DFT results

When Al₃NiW₂ [R3̄m, #166] (uniaxial strain ε = -4.5% along [0001]) is calculated with EAM (force field) (remark: doubtful: it relaxed to a cell whose proportions differ from the given one's by over 8%; without LO-TO splitting), the maximum zone-center phonon frequency (no LO-TO splitting) is 464 cm⁻¹.
We ran PBEsol+DMFT on AlLuNb₂O₈ [Cm, #8] and found that its maximum long-time d-shell magnetic moment in the paramagnetic phase is 0.000 Bohr magnetons and its maximum equal-time d-shell moment is 1.372 Bohr magnetons.
When BaZrCu [P4/nmm] is calculated with r²SCAN+SOC, the atomic volume is 27.7 A^3/atom.
When MgSc3Ru2 [P4/mmm] is calculated with AM05, the atomic volume is 18.5 A^3/atom.
When Al2B4N3P3 [C222] (+1.5% uniaxial strain along [100]) is calculated with PET-OMat-S (machine-learned potential), the average lattice thermal conductivity at 300 K is 24.24 W/(m K) and the mean phonon thermal conductivity κph at 300 K, excluding phonon-isotope scattering is 24.47 W/(m K).
We ran vdW-DF2 on Li4BaN2 [I41/amd] (remark: doubtful) and found that its hole effective mass (harmonic mean over directions) is 5.873 m0.
When Na2YSbTe4 [P2/m] (on the lattice of Na2LaSbTe4) is calculated with r²SCAN+D3(BJ)-ATM, the mean electronic dielectric constant ε∞ is 9.374 and the long-wavelength refractive index n∞ averaged over polarisation directions is 3.062.
When CLaNi₂P [Cmcm, #63] is calculated with PBEsol+DMFT, the maximum long-time d-shell magnetic moment in the paramagnetic phase is 0.075 Bohr magnetons, the maximum equal-time d-shell moment is 1.065 Bohr magnetons and the m*/m_band is 1.203.
When La₃LuS₆ [P3m1, #156] is calculated with rev-vdW-DF2, the calculated direct gap Eg,dir is 2.254 eV.
We ran DFT-r2SCAN on V3Te4 [P63/m] (remark: without LO-TO splitting) and found that its maximum zone-center phonon frequency (no LO-TO splitting) is 290 cm⁻¹.
In the lab, BaAl2O4 (P63) shows an optical gap of 6.5 eV (roughly, at 10 K, by ultraviolet excitation spectroscopy, on a powder). When BaAl2O4 [Ama2] is calculated with DFT-HSE06, the calculated energy gap is 5.59 eV.
We ran DFT (LDA) on AlAs₃Ga₂ [P3̄m1, #164] and found that its atomic volume is 18.3 A^3/atom.